LaTaO4 (P-4m2) / GW (G₀W₀@PBE) / calculated smallest direct gap 3.922 eV
tetragonal ZrO2, under biaxial strain of +3.6% in the (001) plane / PET-OMAD-S (machine-learned potential) / volume 12 Å³ per atom [observed: unstrained ZrO2 (P42/nmc): volume 11.16 Å³/atom (diffraction)]